Computed values

According to DFT-PBEsol, the (11-20) surface of wurtzite ZnO [P63mc] (9.9 Å film) has an electron affinity χ of 5.0 eV. Experimentally, the (11-20) surface of ZnO (P63mc) has an electron affinity of 4.38 eV ((11-20) face). At the SCAN level, Sn2Pb2Te3Se [I4/mmm, No. 139] (remark: doubtful: it includes the strain energy of another functional's geometry) shows a heat of formation of -0.3 eV per atom. According to DFT (r2SCAN), rock-salt HfC [Fm-3m] has a density of states within about 0.2 eV of the Fermi energy of 0.120 states/eV per atom. According to DFT-PBE, a niobium substitutional on tantalum (Nb(Ta)) in TaVC2 [R-3m, No. 166] (site fraction 1/7) has a unit-cell edge length a of 3.078 angstrom, a c-axis lattice parameter of 14.89 angstrom, a ⟨d_NN⟩ (dopant site, 6-fold coordination) of 2.212 angstrom and a relative change in volume per atom of -0.031 %. According to HSE06@PBE, a (110) slab of Pb2TeS [P4/mmm, No. 123] (9.5 Å thick) has an electron affinity χ of 4.0 eV. At the PW91 level, a (11-20) slab of In2PSb [P3m1, No. 156] (4.4 Å thick) shows an electron affinity χ of 3.5 eV. According to PBE+D3(BJ), a neutral selenium-site vacancy (VSe) (site 1 of 4) in GaIn3Se4 [P3m1, No. 156] (32-atom cell, chemical potentials of the pure elements) has a defect formation energy of 2.2 eV. At the DFT-PBE level, a neutral tellurium-site vacancy (VTe) in Mg2Cd4S5Te [P3m1, No. 156] (48 atoms per supercell) shows a calculated widest gap in the density of states around E_F of 0.259 eV and a calculated HOMO-LUMO gap of 0.259 eV. At the PET-OMat-S (machine-learned potential) level, a neutral sulfur-site vacancy (VS) in wurtzite ZnS [P63mc, No. 186] (supercell of 36 atoms, under zinc-rich conditions) shows a defect formation energy of 2.0 eV. According to PET-MAD-S 1.6 (machine-learned potential), In5Au3Ag2 [Pm, No. 6] has a volume of 22 Å³/atom. At the rSCAN level, ZnTe shows a calculated min. direct gap of 1.602 eV. In experiments on it, the band gap is 2.25 eV (sphalerite, at Γ). According to DFT-PBEsol, a neutral oxygen-site vacancy (VO) (next to 1 Cd and 3 Ga) in Ga3InCdMgO8 [R3m, No. 160] (28 atoms per supercell) has an average outward relaxation of the first-neighbor shell around the defect of -0.099 angstrom and a maximum displacement of a host atom from its unrelaxed position of 0.462 angstrom. According to MACE-MPA-0 (machine-learned potential), ω-Ti has a volume of 17 Å³/atom. Experiment gives Ti (P63/mmc) a volume of 17.64 Å³/atom (diffraction). According to PET-MAD-S 1.6 (machine-learned potential), a neutral lattice vacancy (VPd) in Pd (27-atom cell, chemical potentials of the pure elements) has a defect formation energy of 1.6 eV. In the lab, Pd (fcc, Fm-3m) shows a vacancy formation energy of 1.85 eV. At the PBE+D3(BJ) level, Ga3InTe2Se2 [P3m1, No. 156] shows a calculated HOMO-LUMO gap of 0.041 eV. According to DFT-PBE, a neutral tantalum-on-niobium antisite defect (Ta(Nb)) in VNb2TaO10 [P-4, No. 81] (28 atoms per supercell) has a calculated widest gap in the density of states around E_F of 2.120 eV and a calculated HOMO-LUMO gap of 2.120 eV.